We ran r2SCAN on KPb7Mo8O32 (space group P-4) and found that its mean atomic volume is 14.9 Å³/atom.

We ran r2SCAN on Sc2Ti2O7 (space group Fd-3m) and found that its mean atomic volume is 10.7 Å³/atom.

When orthorhombic SrCuO<sub>2</sub> is calculated with r2SCAN, the mean atomic volume is 14.2 Å³/atom.

We ran r2SCAN on the (01-13) ordered WTe<sub>0.5</sub>S<sub>1.5</sub> surface (space group P3m1) (remark: may be polar) and found that its E<sub>surf</sub> is 0.87 J/m2.

When B8 C4 Nb3 Ti5 (space group R-3m) is calculated with r2SCAN, the heat of formation is -0.94 eV atom⁻¹.

We ran r2SCAN on the (011) B6 Mo3 Ni20 surface (space group Imm2) (no spin) and found that its E<sub>surf</sub> is 2.37 J/m2.

We ran r²SCAN+rVV10 on Al1 O4 Ta1 (space group I4<sub>1</sub>md) and found that its shear modulus G is 130 GPa and its Young's modulus is 330 GPa.

In experiments on Cu2MgSiSe4 (Pmn21), the volume is 21.98 Å³/atom (293 K, diffraction). When wurtzite-stannite Cu<sub>2</sub>MgSiSe<sub>4</sub> is calculated with HSE06, the mean atomic volume is 22.3 Å³/atom.

When dilute-limit Rh incorporation in Ge1 Hf1 (space group Pnma) is calculated with r2SCAN, the rhodium heat of solution is -0.41 eV, the enthalpy of dissolution per Rh atom at saturation is 1.01 eV, the change in crystal volume on incorporating a single rhodium impurity is 2.5 Å3 and the binding energy of the rhodium–vacancy complex is 0.18 eV.

When CaLa2Mg3Ag3As6 (space group P31m) is calculated with r2SCAN, the mean atomic volume is 23.4 Å³/atom.

We ran r2SCAN on the (321) Ga4 Ir3 Ru1 surface (space group Im-3m) and found that its E<sub>surf</sub> is 1.93 J/m2.

We ran r2SCAN on Ge7Si (space group P-43m) and found that its magnetic moment per atom is 0.00 μB per atom.